Calculated properties

Experimentally, ZrOS (P213) has a volume of 15.40 Å³/atom (diffraction). When tetragonal ZrOS [P4/nmm, #129] is calculated with r²SCAN, the cell volume per atom is 13.8 Å³/atom. We ran r²SCAN on the rubidium potassium niobium nitride Rb3K5Nb8N16 [P1, #1] and found that its cell volume per atom is 19.0 Å³/atom. We ran r²SCAN on the sodium vanadium oxide Na3VO4 [Pnma, #62] and found that its cell volume per atom is 14.8 Å³/atom. When intermetallic ThUAl4 [F-43m, #216] is calculated with r²SCAN, the cell volume per atom is 20.7 Å³/atom. Experimentally, ScAlCO (R-3m) has a volume of 11.55 Å³/atom (293 K, diffraction). We ran r²SCAN on ScAlCO [R-3m, #166] and found that its cell volume per atom is 11.6 Å³/atom. We ran r²SCAN+rVV10 on the thallium mercury chloride TlHgCl3 [Pnma, #62] and found that its cell volume per atom is 26.8 Å³/atom. When ZrNF [Fdd2, #43] is calculated with r²SCAN, the cell volume per atom is 12.6 Å³/atom. When the nickel copper silicide NiCuSi [Pnma, #62] is calculated with r²SCAN, the cell volume per atom is 11.2 Å³/atom. When the cesium lithium thallium oxide CsLiTl2O4 [P2/m, #10] is calculated with r²SCAN, the cell volume per atom is 15.6 Å³/atom. When Cs2Mg2Mo3O12 [P213] is calculated with r²SCAN, the cell volume per atom is 16.9 Å³/atom. In the lab, Zn2In2S5 (R3m) shows a volume of 22.00 Å³/atom (diffraction). We ran r²SCAN+rVV10 on Zn2In2S5 [R3m] and found that its cell volume per atom is 21.6 Å³/atom. When the gallium aluminum oxide GaAlO3 [Pna21, #33] is calculated with PBEsol, the cell volume per atom is 9.7 Å³/atom. When the yttrium zirconium fluoride YZrF7 [P42nm, #102] is calculated with r²SCAN, the cell volume per atom is 15.5 Å³/atom. When the actinium beryllium germanide AcBeGe [P-6m2, #187] is calculated with r²SCAN, the cell volume per atom is 22.8 Å³/atom. We ran r²SCAN on ErAsSe [Pnma, #62] and found that its cell volume per atom is 21.7 Å³/atom. When the barium copper arsenide BaCuAs [P63/mmc, #194] is calculated with PBE, the cell volume per atom is 25.5 Å³/atom. We ran r²SCAN on the titanium tungsten carbide Ti2W2C3 [C2/m, #12] and found that its cell volume per atom is 11.2 Å³/atom. We ran r²SCAN+rVV10 on La2TiSeS4 [Pnma] and found that its cell volume per atom is 21.6 Å³/atom. When the molybdenum rhenium silicide Mo2ReSi6 [I4/mmm, #139] is calculated with r²SCAN, the cell volume per atom is 13.2 Å³/atom. When the potassium lutetium tin oxide KLuSnO4 [Pmmn, #59] is calculated with r²SCAN+rVV10, the cell volume per atom is 16.6 Å³/atom. When the sodium platinum arsenide NaPtAs [I41md, #109] is calculated with r²SCAN, the cell volume per atom is 21.2 Å³/atom. When InSbO4 [P21212, #18] is calculated with optB86b-vdW, the cell volume per atom is 12.3 Å³/atom. When the dysprosium cobalt nickel boride DyCo2NiB2 [Cmmm, #65] is calculated with r²SCAN, the cell volume per atom is 10.8 Å³/atom. When intermetallic Ni3Cu2Be5Ga2 [I4mm, #107] is calculated with r²SCAN, the cell volume per atom is 10.3 Å³/atom.